Simulation summary

Task: estimate the DFT (r2SCAN) result for Fe4PtAl5 [P4/mmm, No. 123].
Answer: highest spin moment in any atom-centred sphere 2.21 Bohr magnetons

Q: What does DFT (r2SCAN) give for Ni3IrGa2 [P2/m, No. 10]?
A: The average volume of nickel atoms by Bader partitioning is 11.1 Å³, the average volume of iridium atoms by Bader partitioning is 16.6 Å³ and the average volume of gallium atoms by Bader partitioning is 11.4 Å³.

Q: What does DFT (r2SCAN) give for CaPdAg4 [F-43m]?
A: The C11 is 116 GPa, the C12 is 70.1 GPa and the C44 is 35.4 GPa.

Task: estimate the DFT (r2SCAN) result for ScIr6Si4 [P-6m2].
Answer: compression modulus 265 GPa

Q: What does DFT (r2SCAN) give for Sc8MgHf2 [C2/m, No. 12]?
A: The NN Sc–Hf separation is 3.11 angstrom, the closest Sc–Sc contact distance is 3.18 angstrom and the NN Sc–Mg separation is 3.28 angstrom.

Q: What does r2SCAN+U give for cuprosklodowskite (CuU2Si2O10(OH)2·6H2O)?
A: The magnitude of the Cu spin magnetic moment with spin-orbit coupling is 0.76 Bohr magnetons and the net μ_spin (SOC) is 1.00 μB per formula unit.

Q: What does DFT (r2SCAN) give for IrCuGa3 [C2/m, No. 12]?
A: The C44 is 36.0 GPa, the C55 is 61.8 GPa, the C66 is 55.8 GPa, the C15 is 27.8 GPa, the C25 is 1.2 GPa and the C35 is 13.4 GPa.

When Mg10Si3O14F4 (Pnnm) is measured, the volume is 9.83 Å³/atom (diffraction).
Task: estimate the DFT (r2SCAN) result for superfluorous phase B (Mg10Si3O14F4).
Answer: volume 9.8 Å³ per atom

Q: What does DFT (r2SCAN) give for Hf4SnSiC2 [P-6m2]?
A: The heat of formation is -0.84 eV/atom.

Q: What does DFT (r2SCAN) give for YGe3 [Cmcm, No. 63]?
A: The reflectance at a wavelength of 450 nm is 56 %, the reflectance at a wavelength of 550 nm is 63 %, the reflectance at a wavelength of 633 nm is 67 % and the reflectance at a wavelength of 650 nm is 67 %.

Task: estimate the r2SCAN+rVV10 result for CaIn2As2 [P63/mmc, No. 194].
Answer: electron DOS mass mde 0.077 m_e, CB effective density of states at 300 K 5.4e+17 cm^-3, splitting between the lowest and second-lowest conduction bands 0.95 eV, hole effective mass 0.14 m_e, hole DOS mass mdh 0.29 m_e and valence-band effective DOS at 300 K 3.9e+18 cm^-3

Q: What does DFT (r2SCAN) give for Ru3CuAl4 [Pmmm, No. 47]?
A: The average volume of ruthenium atoms by Bader partitioning is 22.9 Å³, the average volume of copper atoms by Bader partitioning is 15.3 Å³ and the average volume of aluminum atoms by Bader partitioning is 5.3 Å³.

Task: estimate the hybrid DFT (HSE06) result for LiGaH3 [P21/c].
Answer: computed band gap 3.96 eV

As measured, Ti5P3 (P63/mcm) has a density of 4.82 g/cm³ (X-ray).
Q: What does DFT (r2SCAN) give for Ti5P3 [Pnma, No. 62]?
A: The crystallographic density Dx is 4.70 g/cm^3.

Q: What does DFT (r2SCAN) give for Fe3Au2 [I4/mmm]?
A: The closest Fe–Fe contact distance is 2.50 angstrom and the NN Fe–Au separation is 2.68 angstrom.

Q: What does r2SCAN+rVV10 give for C6H8Cl8N4Pt [Pnnm, No. 58]?
A: The computed smallest same-k valence-to-conduction gap with SOC is 2.26 eV.

Task: estimate the r2SCAN+rVV10 shifted to the HSE06 gap result for C8H6CrO3 [P21/c, No. 14].
Answer: absorption threshold for vertical transitions at α = 1 μm⁻¹ 4.84 eV, computed absorption onset relative to the band gap 0.01 eV, absorption threshold for vertical transitions at α = 10 μm⁻¹ 4.93 eV, coefficient of direct absorption for 589 nm light 0.00 per μm and ideal solar cell efficiency for a 0.5 μm thick absorber with direct absorption only 0.0 %

Q: What does DFT (r2SCAN) give for Y2NiAu [Amm2, No. 38]?
A: The absorption cross section per unit volume of a small sphere in water from 400 to 700 nm is 23 μm²/μm³ and the absorption cross section per unit volume of a small sphere in water from 700 to 1350 nm is 6.1 μm²/μm³.

Q: What does DFT (r2SCAN) give for Pd2AuSb [Fm-3m]?
A: The ε′(633 nm) is 1.7 and the imaginary part of the dielectric function at 633 nm is 17.

Task: estimate the r2SCAN+rVV10 result for NaHgNpCl6 [P312, No. 149].
Answer: electron effective mass m* 1.20 m_e

Q: What does DFT (r2SCAN) give for CaLaIn4 [F-43m]?
A: The occupation n_5d per La atom is 2.3, the lanthanum 5d band centre (filled states only, Fermi level at zero) is -1.78 eV, the occupation n_4f per La atom is 0.1, the lanthanum 4f band centre (filled states only, Fermi level at zero) is -1.17 eV, the occupation n_5s per In atom is 1.1 and the indium 5s band centre (filled states only, Fermi level at zero) is -5.54 eV.

Q: What does DFT (r2SCAN) give for Ti4AlCO2 [P63/mmc, No. 194]?
A: The reflectance at a wavelength of 450 nm is 49 %, the reflectance at a wavelength of 550 nm is 52 %, the reflectance at a wavelength of 633 nm is 57 % and the reflectance at a wavelength of 650 nm is 57 %.

Q: What does DFT (r2SCAN) give for Yb5Pb3 [P63/mcm, No. 193]?
A: The ε′(633 nm) is 6.0 and the imaginary part of the dielectric function at 633 nm is 16.

Task: estimate the DFT (r2SCAN) result for Zr4Cr [I4/m, No. 87].
Answer: shear modulus G 24.8 GPa, E 67.7 GPa, Poisson's ratio 0.37, crystallographic density Dx 6.38 g/cm^3, bulk modulus 84.3 GPa and elastic anisotropy (universal index) 4.3

Task: estimate the DFT (r2SCAN) result for YbMn2As2 [P-3m1, No. 164].
Answer: reflectance at a wavelength of 450 nm 37 %, reflectance at a wavelength of 550 nm 37 %, reflectance at a wavelength of 633 nm 34 % and reflectance at a wavelength of 650 nm 34 %

Q: What does DFT (r2SCAN) give for Mg5Pd6Cu [Immm, No. 71]?
A: The Bader partial charge averaged over Mg sites is 1.59 e, the Bader partial charge averaged over Pd sites is -1.33 e and the Bader partial charge averaged over Cu sites is 0.06 e.

Q: What does r2SCAN+rVV10 give for C6H10O5 [P21, No. 4]?
A: The hole band mass in a direction inclined at 19° to [001] is 4.4 m_e, the hole eff. mass (b direction) is 11 m_e and the hole eff. mass (19° from bc-plane normal) is 17 m_e.

Q: What does hybrid DFT (HSE06) give for K2CaCeSe4 [P2/m]?
A: The computed minimum direct band gap is 2.01 eV, the computed Eg^SOC is 1.65 eV and the computed smallest same-k valence-to-conduction gap with SOC is 1.84 eV.

Q: What does DFT (r2SCAN) give for Y2Pd2Pb [P4/mbm]?
A: The absorption cross section per unit volume of a small sphere in water from 400 to 700 nm is 16 μm²/μm³ and the absorption cross section per unit volume of a small sphere in water from 700 to 1350 nm is 6.3 μm²/μm³.

Task: estimate the DFT (r2SCAN) result for Ba2Cu2PaS5 [C2/m, No. 12].
Answer: average volume of barium atoms by Bader partitioning 25.9 Å³, average volume of copper atoms by Bader partitioning 13.4 Å³, average volume of protactinium atoms by Bader partitioning 19.7 Å³ and average volume of sulfur atoms by Bader partitioning 27.1 Å³

Q: What does DFT (r2SCAN) give for Rb3SrHg2F9 [P-3m1, No. 164]?
A: The NN Hg–F separation is 2.26 angstrom, the NN Sr–F separation is 2.36 angstrom and the NN Rb–F separation is 2.99 angstrom.

Task: estimate the DFT (r2SCAN) result for CeRh3B [Pm-3m].
Answer: logarithmic derivative of the magnetic moment with respect to volume 6.52 and bulk modulus 195 GPa